The (11-20) surface of RuCuAl4 in R-3m (4.1 Å film) was studied in DFT-PBEsol, where its work function φ equals 4.40 eV. Ge<sub>4</sub>NbTi in F222 was studied in PET-OMAD-S (machine-learned potential), where its B<sub>0</sub> equals 131 GPa. BaAg2SnS4 in I222 was studied in DFT-r2SCAN, where its length of lattice vector a equals 6.848 Å, its unit-cell edge length b equals 7.238 Å, its c lattice constant equals 8.192 Å, its D<sub>calc</sub> equals 4.908 g/cc, its mean distance to the closest neighbouring atom equals 2.534 Å and its shortest interatomic contact equals 2.406 Å. Experiment gives it a = 6.854, b = 7.127, c = 8.117 Å (diffraction, on the paper's own axes) and a density of 5.022 g/cm³ (orthorhombic, X-ray density). The neutral Cd<sub>Zn</sub> defect in Cd<sub>2</sub>MgS<sub>4</sub>Zn in Pm (32-atom supercell, referenced to the pure elements) was studied in SevenNet-l3i5 (machine-learned potential), where its E<sub>f</sub> equals 0.23 eV. Within DFT-PBEsol, the neutral Ag<sub>S</sub> defect in Ag<sub>2</sub>AlGaS<sub>4</sub> in I-4 (32-site supercell) is found to have an average outward breathing displacement of the defect's nearest neighbours of 0.239 Å and a largest displacement of a host atom of 0.669 Å. hexagonal MoP(11-20) (film thickness 9.6 Å) was studied in DFT-PBE, where its mean density of states in a window of roughly ±0.2 eV centred on E<sub>F</sub> equals 0.879 states/eV per atom. Within DFT-PBEsol, MgH2MoO5 in P-1 is found to have a cell volume per atom of 11.8 A^3/atom. Experimentally, MgH2MoO5 (P-1) has a volume of 11.79 Å³/atom (diffraction). Al<sub>4</sub>NiTi in Amm2 was studied in DFT-PBE, where its calculated VBM–CBM gap equals 0.00 eV.